Simulation summary

Experiment gives AuCd (Pm-3m) a volume of 18.30 Å³/atom (diffraction). According to PBEsol, B2 AuCd has an atomic volume of 18.3 Å³/atom. According to PBEsol, Ta2IrCo5 [Amm2] (-2.4% biaxial strain in the (010) plane) has an atomic volume of 11.8 Å³/atom. At the PBE level, La2Ag3Ni3Al4 [Amm2] shows an atomic volume of 18.4 Å³/atom. According to PBE, barium titanium ruthenium oxide (Ba2TiRuO6) [No. 123] (-1.5% biaxial strain in the (001) plane) has an atomic volume of 12.8 Å³/atom. At the PBEsol level, CoAgCu2 [Pmm2] shows an atomic volume of 12.6 Å³/atom. At the PBEsol level, cobalt hafnium silicide (Co2HfSi2) [No. 139] shows an atomic volume of 13.0 Å³/atom. According to MACE-MPA-0+D3(BJ) (machine-learned potential), silver niobium sulfide (AgNbS3) [No. 161] (+1.2% uniaxial strain along [1-100]) has an atomic volume of 19.6 Å³/atom. According to RPBE, ruthenium silicide (RuSi2) [No. 225] has an atomic volume of 15.6 Å³/atom. At the PBE level, gallium aluminum phosphide (GaAl2P3) [No. 8] (+3% uniaxial strain along [001]) shows an atomic volume of 21.3 Å³/atom. According to Tersoff (force field), ordered Si0.5Ge0.5 [No. 156] (-1% uniaxial strain along [0001]) has an atomic volume of 21.1 Å³/atom. According to GFN1-xTB (tight binding), ordered GaP0.8Sb0.2 [No. 44] has an atomic volume of 23.6 Å³/atom. According to LDA, BiSb3SeTe5 [Cm] has an atomic volume of 30.6 Å³/atom. At the RPBE level, C15 SrRh2 shows an atomic volume of 20.1 Å³/atom. According to PBE, tantalum vanadium carbide (Ta5VC6) [No. 164] has an atomic volume of 10.9 Å³/atom. At the vdW-DF-C09 level, In4Ga2AsSb5 [No. 156] shows an atomic volume of 32.2 Å³/atom. According to r2SCAN, 211 MAX phase Nb2AlC (at 6 GPa) has an atomic volume of 14.1 Å³/atom. According to SevenNet-l3i5 (machine-learned potential), lithium tantalum niobium oxide (Li2TaNbO6) [No. 146] (at 6 GPa) has an atomic volume of 10.5 Å³/atom. According to PBEsol, strontium hafnium molybdenum phosphide (SrHfMo2P6) [No. 28] (+1.5% biaxial strain in the (001) plane) has an atomic volume of 17.6 Å³/atom. At the PET-OMat-S (machine-learned potential) level, scandium gallium zinc oxide (ScGaZnO4) [No. 160] shows an atomic volume of 11.7 Å³/atom. As measured, unstrained SiO2 (C2221) has a volume of 15.08 Å³/atom (diffraction). At the non-SCC DFTB (tight binding) level, SiO2 [C2221] (+2% biaxial strain in the (001) plane) shows an atomic volume of 14.5 Å³/atom. At the PBE level, Ga5AsSb4 [I-4m2] (-1% biaxial strain in the (110) plane) shows an atomic volume of 28.4 Å³/atom. Measurements on YAs (Fm-3m) find a volume of 24.21 Å³/atom (diffraction). At the PBEsol level, rock-salt YAs [Fm-3m] shows an atomic volume of 23.8 Å³/atom. At the PBEsol level, lithium indium hafnium oxide (LiInHf2O6) [No. 146] (-2% uniaxial strain along [0001]) shows an atomic volume of 11.9 Å³/atom. In experiments on La2ZnTiO6 (P21/c), the volume is 12.33 Å³/atom (diffraction). At the MACE-MPA-0 (machine-learned potential) level, lanthanum zinc titanate [No. 225] shows an atomic volume of 12.4 Å³/atom.